DFT results

In experiments on unstrained TlInS2 (layered, C2/c), the smallest direct gap is 2.58 eV (10 K, absorption and reflection spectroscopy). With HSE06@PBE, we obtain for TlInS2 (space group I4/mcm) (on the lattice of TlInSe2) a calculated smallest direct gap of 1.671 eV.
With PBEsol, we obtain for a two-dimensional crystal of NbMoS<sub>4</sub> a density of states within about 0.2 eV of the Fermi level of 0.482 states/eV per atom.
Calculations on a two-dimensional crystal of ordered WSe<sub>1.5</sub>S<sub>0.5</sub> with PBEsol yield a lattice constant a of 3.238 Å, a lattice constant b of 5.604 Å, a mean distance to the nearest neighbour of 2.460 Å, a height between the outermost atoms of 3.398 Å, a shortest distance from S to its first shell of neighbours of 2.396 Å and a longest distance from S to its first shell of neighbours of 2.403 Å.
Calculations on TiTaN<sub>2</sub> (space group R-3m, no. 166) with LDA yield a density of states within about 0.2 eV of the Fermi level of 0.432 states/eV per atom and a mean Fermi velocity of 7.924 10⁵ m/s.
Calculations on fluorite ZrO<sub>2</sub> with rigid-ion Morse (force field) yield an energy relative to the Pbcn structure of 71.55 meV/atom.
With PET-OMat-S (machine-learned potential), we obtain for CoBi<sub>2</sub>GeO<sub>6</sub> (space group R3, no. 146) a bulk modulus of 97 GPa.
Calculations on LiScF<sub>4</sub> (space group R-3m, no. 166) (sheared by +3% between the [0001] and [1-100] axes) with HSEsol yield a calculated band gap of 8.24 eV.
Calculations on B2 CoAl (+2% biaxial strain in (001), no Poisson relaxation) with PET-OMat-S (machine-learned potential) (remark: without LO-TO splitting) yield a top optical phonon of 302 cm⁻¹.